Calculated properties

| Formula | Symmetry | System | Theory | Remark | Result | experiment |
|---|---|---|---|---|---|---|
| C8H8ClNO6 | P-1 | - | rVV10 | doubtful | harmonic average of the effective mass of holes over crystal directions 8.511 m_e | - |
| V2Co4PtGeSi4 | I4mm, No. 107 | 5 GPa | SOGGA | - | magnetic moment 0.18 μB/atom | - |
| Ga2AlPAs2 | Imm2, No. 44 | (010) biaxial strain, ε = -1% | GGA-PBEsol | - | cell volume per atom 21.6 Å3/atom | - |
| Cs2Zn2SbP | Pmmn, No. 59 | - | PET-OMAD-S (machine-learned potential) | - | total energy with respect to the P-6m2 configuration with 0% unlike-atom pairs -37.25 meV atom⁻¹ | - |
| cubic CaSiO3 perovskite | - | - | WC | - | computed direct band gap 4.945 eV | - |
| CrN | P6_3mc, No. 186 | - | MACE-MPA-0 (machine-learned potential) | - | cell volume per atom 8.2 Å3/atom | CrN (Fm-3m): volume = 8.92 Å³/atom (diffraction) |
| Y2Ni3ZnGe4 | P-4m2, No. 115 | 8 GPa | MACE-MPA-0 (machine-learned potential) | - | cell volume per atom 15.7 Å3/atom | - |
| YMnCuP2 | I-4m2, No. 119 | - | r²SCAN | not the ground state; doubtful: it relaxed to a cell whose proportions differ from the given one's by over 8% | ΔE_f -0.82 eV/atom | - |
| CdSc2SiO6 | R3, No. 146 | in the CdIn2SiO6 lattice | HSE | - | computed electronic band gap 5.00 eV | - |
| As4GeS8 | F-43m, No. 216 | 1.5 GPa | PBE0 | - | onset of the high-absorption region (α ≥ 10/μm) 2.962 eV; reflectance (589 nm) 30.10 %; n at 589 nm 3.431; extinction coefficient at 589 nm 0.000; n at 193 nm 1.870; extinction coefficient at 193 nm 2.230 | - |
| MnFeZrGe2 | I-4m2, No. 119 | 3 GPa | GGA-PBEsol | - | computed electronic band gap 0.00 eV | - |
| SrTaNO2 | Ima2, No. 46 | - | HSE | - | a 5.710 Å; lattice parameter b 5.737 Å; c lattice constant 7.970 Å; D_calc 8.003 g/cm³; mean nearest-neighbour distance 2.123 Å; distance from strontium to the closest atom in its first coordination shell 2.599 Å | - |
| chalcopyrite MgSiP2 | I-42d | -1.5% uniaxial strain along [110] | B1WC | - | computed electronic band gap 2.11 eV | unstrained MgSiP2 (chalcopyrite, I-42d): band gap = 2.03 eV (298 K, pseudodirect, E perpendicular to c, photoconductivity) |
| Mg3CdZn3O7 | R3m, No. 160 | (0001) biaxial strain, ε = -2.4% | MACE-MPA-0 (machine-learned potential) | - | cell volume per atom 12.5 Å3/atom | - |
| SrYKSe3 | Cmcm, No. 63 | in the SrYAgSe3 lattice | r²SCAN | - | mean nearest-neighbour distance 2.839 Å; average distance from the K site to its 4 nearest neighbors 2.794 Å | - |
| C9H5F3MoO3 | P1, No. 1 | - | PET-OMat-S+D3(BJ) (machine-learned potential) | without LO-TO splitting | highest phonon wavenumber at q = 0 (without LO–TO splitting) 3200 cm-1 | highest zone-centre phonon = 3126 cm⁻¹ (ATR infrared spectroscopy) |